Computed values

## C₄H₈N₃O₄P [No. 1]
r2SCAN+D3(BJ) results
volume: 9.3 Å³ per atom
expt.: volume 9.61 Å³/atom (293 K, diffraction)

## MoNbV₂C₃ [No. 160]
HSE12s results
volume: 10.5 Å³ per atom

## Au₂In₄Bi [No. 107]
OFR2 results
remark: doubtful: it includes the strain energy of another functional's geometry
E_form: -0.04 eV/atom

## IrB [Cmcm], -1.5% biaxial strain in the (010) plane
HSEsol results
calculated electronic band gap: 0.00 eV